* RuMnPtNi (space group Pmmm, no. 47): PBE net spin moment 0.71 μB/atom
* BaSrRu2O6 (space group Amm2, no. 38), biaxially strained by +1.2% in the (001) plane: PBEsol a-axis length 7.539 angstrom, cell parameter along the b axis 3.279 angstrom, unit-cell parameter c 10.16 angstrom, volumetric mass density 6.915 g/cm^3, average nearest-neighbor distance 2.115 angstrom, shortest Sr–X distance (X in the first shell) 2.531 angstrom
* Al3PAs2 (space group I-4m2, no. 119): optB88-vdW volume 22.6 Å^3/atom
* Ru7Co (space group Im-3m, no. 229): PBEsol (remark: doubtful) volume 13.3 Å^3/atom
* BaNi2Sn2 (space group P21/m): PBE formation energy -0.38 eV per atom
* ordered NiSi0.5Ge0.5 (space group Pmc2_1, no. 26), under uniaxial strain of -2.25% in the [010] direction: MACE-MPA-0 (machine-learned potential) total energy per atom referenced to zero strain 2.083 meV per atom, uniaxial normal stress (compression negative) -2.230 GPa
* TaNb5Mo6Al4 (space group C2), -2.4% biaxial strain in the (001) plane: vdW-DF DOS near E_F (about ±0.4 eV) 0.837 states/eV per atom
* WVO4 (space group Cmmm), spins ferromagnetic: PBE K_0 216 GPa
* Pt2Ni3Ge2Si3 (space group P3m1, no. 156): SevenNet-0 (machine-learned potential) formation energy -0.22 eV per atom
* Li2TaNbS6 (space group R-3, no. 148): SevenNet-l3i5 (machine-learned potential) elastic stiffness constant C44 39.42 GPa, Poisson's ratio ν_H in the Hill approximation 0.268, isotropic aggregate V_P 4.815 km/s, polycrystalline transverse sound velocity 2.711 km/s, θ_D^el 336.0 K
* ordered Si2.5Ge0.5P4 (space group Pm, no. 6): PBE+D3 DOS near E_F (about ±0.4 eV) 0.131 states/eV per atom
* GeSSe (space group P3m1, no. 156): optB88-vdW volume 22.1 Å^3/atom
* tetragonal lanthanum oxyfluoride (space group P4/nmm, no. 129), under uniaxial strain of -1.2% in the [110] direction: PBEsol total energy per atom referenced to zero strain 1.433 meV per atom, uniaxial normal stress (compression negative) -2.219 GPa
* GdPtHgCd (space group F-43m): PBE volume 21.9 Å^3/atom
* SrAl2HfO6 (space group R32, no. 155), P = 8 GPa: mBJ calculated E_g 5.26 eV
* InGa2P2Sb (space group P3m1, no. 156): r2SCAN+rVV10 volume 24.5 Å^3/atom
* Zr3CN2 (space group P-3m1, no. 164), under uniaxial strain of +2.25% in the [1-100] direction: revTPSS DOS near E_F (about ±0.2 eV) 0.291 states/eV per atom
* TiV2MoN4 (space group P-3m1, no. 164), P-3m1 atomic arrangement with 9% mixed pairs: PBEsol volumetric mass density 6.938 g/cm^3, average nearest-neighbor distance 2.083 angstrom, a-axis length 2.785 angstrom, unit-cell parameter c 21.50 angstrom
* PX-phase PTO: PBE calculated E_g 2.42 eV
* CsLiPb2Cl6 (space group P4/mmm, no. 123), P = 1.5 GPa: PBE electron band mass 0.29 mₑ
* B-tantala (space group C2/c, no. 15): PBE harmonic average of the effective mass of holes over crystal directions 3.817 mₑ
* α-titanium nitride bromide (space group Pmmn, no. 59): r2SCAN+rVV10 frequency of the lowest Γ-point optical mode (negative values denote imaginary frequencies) 73.38 cm⁻¹
* Ca2ZrTeO6 (space group C2/m, no. 12): SevenNet-l3i5 (machine-learned potential) G_H 61.33 GPa, VRH Young's modulus 160.1 GPa, Poisson's ratio ν_H in the Hill approximation 0.305, isotropic aggregate V_P 6.808 km/s, polycrystalline transverse sound velocity 3.606 km/s, θ_D^el 499.0 K
* griceite (lithium fluoride), under uniaxial strain of +1% in the [001] direction: PBEsol total energy per atom referenced to zero strain 0.237 meV per atom, uniaxial normal stress (compression negative) 0.963 GPa
* ordered Ni2Sn0.5Si0.5 (space group P-6m2, no. 187): SevenNet-l3i5 (machine-learned potential) frequency of the lowest Γ-point optical mode (negative values denote imaginary frequencies) -70.79 cm⁻¹
* HfSnTe2Se2 (space group C2, no. 5): PBE electron band mass 0.59 mₑ
* Ga5N2P2As (space group R3m, no. 160), under uniaxial strain of -1% in the [0001] direction: PBE a-axis length 3.678 angstrom, unit-cell parameter c 44.97 angstrom, volumetric mass density 4.856 g/cm^3, average nearest-neighbor distance 2.148 angstrom, shortest Ga–X distance (X in the first shell) 1.945 angstrom, maximum first-shell bond length around gallium 2.448 angstrom
* GeBi4Te7 (space group P-3m1, no. 164): LDA calculated lowest direct band-gap energy E_dir 0.357 eV [experiment: band gap = 0.17 eV (layered, alternating Bi2Te3 quintuple and GeBi2Te4 septuple layers, PbBi4Te7 type, single crystal, 23 K, ARPES)]
* CdZn2S3 (space group P3m1, no. 156): vdW-DF-cx volume 21.6 Å^3/atom
* cubic mercury telluride, constrained to the CdTe lattice: PBEsol (remark: doubtful) isotropic aggregate V_P 2.825 km/s, polycrystalline transverse sound velocity 1.283 km/s, θ_D^el 133.1 K [experiment: unstrained HgTe (F-43m): longitudinal speed of sound = 2.76 km/s (298 K); unstrained HgTe (sphalerite, F-43m): Debye temperature = 144 K (0 K)]
* Zr6NbN7 (space group R-3m), -1.5% biaxial strain in the (0001) plane: PBEsol strain perpendicular to the (0001) plane 1.367 %
* HgSbO2 (space group R-3m): PBEsol (remark: doubtful: it relaxed to a cell whose proportions differ from the given one's by over 8%; without LO-TO splitting) maximum zone-center phonon frequency (no LO-TO splitting) 367 cm⁻¹